{"compound": "Ba3Ru2O9", "space_group": "R-3c", "method": "r2SCAN meta-GGA", "cell volume per atom [A^3/atom]": 14.4}
{"compound": "N-wollastonite (YSiO₂N)", "space_group": "C2/c", "method": "r2SCAN meta-GGA", "cell volume per atom [A^3/atom]": 13.0, "observed": "volume 12.93 Å³/atom (296 K, diffraction)"}
{"compound": "Ti4MoCo", "space_group": "Cmmm", "method": "r2SCAN meta-GGA", "cell volume per atom [A^3/atom]": 15.6}
{"compound": "BaSc₂F₈", "space_group": "C2", "method": "r2SCAN meta-GGA", "cell volume per atom [A^3/atom]": 14.9}
{"compound": "Fe15O16", "space_group": "P1", "method": "r2SCAN+U", "cell volume per atom [A^3/atom]": 10.7}
{"compound": "Zr₃Al₂N", "space_group": "P4₁32", "method": "r2SCAN meta-GGA", "cell volume per atom [A^3/atom]": 16.8}
{"compound": "TiCrMn", "space_group": "Amm2", "method": "r2SCAN meta-GGA", "cell volume per atom [A^3/atom]": 13.7}
{"compound": "ScCr(BO3)2", "space_group": "R-3", "method": "HSE06 hybrid DFT", "cell volume per atom [A^3/atom]": 9.3}
{"compound": "TaCo₃", "space_group": "R3̄m", "method": "GGA-PBEsol", "cell volume per atom [A^3/atom]": 11.6, "observed": "volume 12.21 Å³/atom (diffraction)"}
{"compound": "ZrFe₅Si₃", "space_group": "P2₁/m", "method": "r2SCAN meta-GGA", "cell volume per atom [A^3/atom]": 12.8}
{"compound": "Y₄AsS₃", "space_group": "R3̄m", "method": "r2SCAN meta-GGA", "cell volume per atom [A^3/atom]": 22.0}
{"compound": "Sr₆Ca₇H₂₆", "space_group": "C2/m", "method": "r2SCAN meta-GGA", "cell volume per atom [A^3/atom]": 15.0}
{"compound": "L12 TiZn₃", "space_group": "Pm3̄m", "method": "r2SCAN meta-GGA", "cell volume per atom [A^3/atom]": 14.6, "observed": "volume 15.20 Å³/atom (diffraction)"}
{"compound": "LiLa4CuO8", "space_group": "Cmmm", "method": "r2SCAN meta-GGA", "cell volume per atom [A^3/atom]": 13.1, "observed": "volume 12.96 Å³/atom (diffraction)"}
{"compound": "Tl₃SiTe₃", "space_group": "P1̄", "method": "r2SCAN+rVV10", "cell volume per atom [A^3/atom]": 33.3}
{"compound": "Zr2Si", "space_group": "I4/mcm", "method": "r2SCAN meta-GGA", "cell volume per atom [A^3/atom]": 19.4, "observed": "volume 19.39 Å³/atom (diffraction)"}
{"compound": "MgFeGe₂O₆", "space_group": "C2/c", "method": "r2SCAN+U", "cell volume per atom [A^3/atom]": 11.2}
{"compound": "CaPt₄Ge₂", "space_group": "P4₂/mnm", "method": "r2SCAN meta-GGA", "cell volume per atom [A^3/atom]": 17.3}
{"compound": "Ba₂PI", "space_group": "R3̄m", "method": "r2SCAN meta-GGA", "cell volume per atom [A^3/atom]": 40.8}
{"compound": "NiF3", "space_group": "R-3", "method": "r2SCAN+U", "cell volume per atom [A^3/atom]": 10.7}
{"compound": "C₂Te₂F₆", "space_group": "P2₁/c", "method": "r2SCAN+D4", "cell volume per atom [A^3/atom]": 18.7, "observed": "volume 19.47 Å³/atom (diffraction)"}
{"compound": "spinel ZnGa2O4", "space_group": "Fd-3m", "method": "r2SCAN+rVV10", "cell volume per atom [A^3/atom]": 10.2}
{"compound": "LaScGe", "space_group": "I4/mmm", "system": "no spin", "method": "r2SCAN meta-GGA", "cell volume per atom [A^3/atom]": 25.9}
{"compound": "CaTi3Bi4", "space_group": "Fmmm", "method": "r2SCAN meta-GGA", "cell volume per atom [A^3/atom]": 24.4}
{"compound": "MgMnN2", "space_group": "Pnma", "method": "r2SCAN meta-GGA", "cell volume per atom [A^3/atom]": 10.7}
{"compound": "Co2P-type MnFeP", "method": "r2SCAN meta-GGA", "cell volume per atom [A^3/atom]": 11.6}
{"compound": "CrP₃O₉", "space_group": "Cc", "method": "HSE06 hybrid DFT", "cell volume per atom [A^3/atom]": 12.3, "observed": "volume 11.93 Å³/atom (diffraction)"}
{"compound": "SrAlIO₆", "space_group": "P3̄1c", "method": "r2SCAN meta-GGA", "cell volume per atom [A^3/atom]": 13.2}
{"compound": "Pb2GeTeSe2", "space_group": "P3m1", "method": "r2SCAN+rVV10", "cell volume per atom [A^3/atom]": 28.5}
{"compound": "β-BaVSi₂O₇", "method": "r2SCAN+U", "cell volume per atom [A^3/atom]": 13.0}
{"compound": "gamma2′-AuCd", "method": "r2SCAN meta-GGA", "cell volume per atom [A^3/atom]": 18.8, "observed": "volume 18.27 Å³/atom (diffraction)"}
{"compound": "YAG (Y₃Al₅O₁₂)", "space_group": "Ia3̄d", "method": "r2SCAN meta-GGA", "cell volume per atom [A^3/atom]": 10.8, "observed": "volume 10.80 Å³/atom (293 K, diffraction)"}